Calculated properties

Task: estimate the HISS result for TaNi3 (Pmmn).
Answer: density of states within about 0.2 eV of the Fermi energy 0.344 states/eV per atom

Q: What does DFT-r2SCAN give for Lu2GeSe (R-3m) (fixed Lu2SiSe cell)?
A: The elastic stiffness coefficient c33 is 137.1 GPa, the elastic stiffness coefficient c44 is 64.35 GPa, the Poisson's ratio from the Hill-averaged bulk and shear moduli is 0.221, the aggregate compressional wave velocity V_P is 4.008 km s⁻¹, the transverse sound velocity v_t of the polycrystalline aggregate is 2.398 km s⁻¹ and the Debye temperature from elastic constants is 277.6 K.

Q: What does BLYP give for Li3MgIr4Zn4 (Cm)?
A: The density of states within about 0.4 eV of the Fermi energy is 0.590 states/eV per atom.

Q: What does DFT-PBEsol give for PbGe2Si5 (Pmm2) (under 2 GPa pressure)?
A: The atomic volume is 22.1 Å³/atom.

Task: estimate the DFT-HSE06 result for Cd8Se3Te5 (P3m1).
Answer: calculated E_gap 1.10 eV

Experiment gives unstrained NbO2 (I41/a) a volume of 11.71 Å³/atom (diffraction).
Task: estimate the rev-vdW-DF2 result for α-NbO2 (I4_1/a) ((001) in-plane biaxial strain of +0.5%).
Answer: atomic volume 11.9 Å³/atom

Task: estimate the DFT-PBEsol result for beta-TaNO (P2_1/c) (under 5 GPa pressure).
Answer: directionally averaged hole effective mass (harmonic mean) 1.225 mₑ

Q: What does PET-MAD-S 1.6 (machine-learned potential) give for Ni2PtAl3 (P3m1) ((10-10) in-plane biaxial strain of +1%)?
A: The strain energy is 2.183 meV per atom and the average in-plane stress (σ_xx + σ_yy)/2 (tensile > 0) is 2.578 GPa.

Task: estimate the MS1 result for C14 TiCr2 (P63/mmc).
Answer: density of states within about 0.4 eV of the Fermi energy 0.712 states/eV per atom

Task: estimate the MS2 result for Sr2MgS3 (P-3m1).
Answer: atomic volume 23.9 Å³/atom

Task: estimate the r²SCAN+D3(BJ) result for C4Cl4S3 (P-1) (under 4.5 GPa pressure).
Answer: directionally averaged hole effective mass (harmonic mean) 3.206 mₑ

Task: estimate the DFT-r2SCAN result for Hf4Ru5Zn (P4/mmm) (under 10 GPa pressure).
Answer: lattice parameter a 3.169 Å, c 15.39 Å, ρ_calc 13.80 g cm⁻³, mean nearest-neighbour distance 2.693 Å, shortest Zn–neighbor distance in the first coordination shell 2.633 Å and longest Zn bond length in the first coordination shell 3.169 Å